Computed values

According to r²SCAN, Li3LaPt2In2 (R-3m) has a volume of 20.1 Å3/atom.
In experiments on MoO3 (Pnma), the volume is 12.69 Å³/atom (diffraction). According to r²SCAN+U, α-MoO3 (Pnma) has a volume of 12.2 Å3/atom.
When GeO2 (P42/mnm) is measured, the volume is 9.21 Å³/atom (diffraction). According to HSE06+D3, germanium dioxide (GeO₂) (P6₃/mmc) has a volume of 10.7 Å3/atom.
At the r²SCAN+U level, K₂Ni₂O₃ (I2₁3) shows a volume of 19.4 Å3/atom.
At the r²SCAN level, Ti₇Pt₆Cu₃N₃ (Pm3̄m) shows a volume of 13.0 Å3/atom.
According to r²SCAN, K2NiF4-type Sr₂HfO₄ has a volume of 15.2 Å3/atom.
According to r²SCAN+rVV10, Sc₄Bi₂O (I4/mmm) has a volume of 20.8 Å3/atom.
According to r²SCAN+rVV10, CsY4Bi3Te2 (R-3m) has a volume of 34.2 Å3/atom.
At the r²SCAN level, Sn₅As₆ (P3̄m1) shows a volume of 26.6 Å3/atom.
According to r²SCAN+rVV10, Cs₃Ba₂Ca₈Ge₄As₂ (I4/mmm) has a volume of 36.0 Å3/atom.
At the r²SCAN+rVV10 level, Al3SbTe3 (R3m) shows a volume of 30.5 Å3/atom.
At the r²SCAN level, MgZn₂WO₆ (R3) shows a volume of 10.6 Å3/atom.
At the r²SCAN+rVV10 level, Hf₂TaCl (R3̄m) shows a volume of 20.7 Å3/atom.
According to r²SCAN, Sc₁₅Zr₂₁B₄C₃₆ (P4mm) has a volume of 12.8 Å3/atom.
At the r²SCAN+rVV10 level, CdZn₄Te₄S (Imm2) shows a volume of 27.4 Å3/atom.
According to r²SCAN, Y7Ir6 (R-3m) has a volume of 21.3 Å3/atom.
At the r²SCAN+rVV10 level, RaTi₃Bi₅ (P6/mmm) shows a volume of 28.9 Å3/atom.
According to r²SCAN, Ti₄Al₃Si (Pmma) has a volume of 15.5 Å3/atom.
According to r²SCAN+rVV10, Na₂LuBiTe₄ (P2/c) has a volume of 31.2 Å3/atom.
At the r²SCAN level, CaMn₂Ga₂C (P4/mmm) shows a volume of 15.3 Å3/atom.
When Nb4N5 (I4/m) is measured, the volume is 11.28 Å³/atom (diffraction). At the GGA-PBEsol level, Nb₄N₅ (I4/m) shows a volume of 11.0 Å3/atom.
At the GGA-PBEsol level, Sc₃Al (P6₃/mmc) shows a volume of 21.0 Å3/atom.
At the r²SCAN level, Ca₂HfZrO₆ (P2₁/c) shows a volume of 12.8 Å3/atom.
According to r²SCAN, Lu₂NiSi₆ (Cmmm) has a volume of 16.5 Å3/atom.
At the r²SCAN+rVV10 level, Al₄BiSb₃ (I4̄2m) shows a volume of 29.8 Å3/atom.
At the r²SCAN level, Ta6Pd16Si7 (Fm-3m) shows a volume of 14.8 Å3/atom.
At the r²SCAN level, RbPd₂As₂ (C2/m) shows a volume of 25.1 Å3/atom.
According to GGA-PBEsol, KSbS₂ (C2/c) has a volume of 28.7 Å3/atom.
According to r²SCAN, MnCo2Zn (Fm-3m) has a volume of 11.7 Å3/atom.
According to HSE, AgB₃O₅ (P2₁2₁2₁) has a volume of 11.8 Å3/atom.
According to r²SCAN+rVV10, Zn₂Pd₂W₃MoS₁₆ (Cmm2) has a volume of 25.7 Å3/atom.
At the r²SCAN level, CaCuAl (Imma) shows a volume of 18.9 Å3/atom.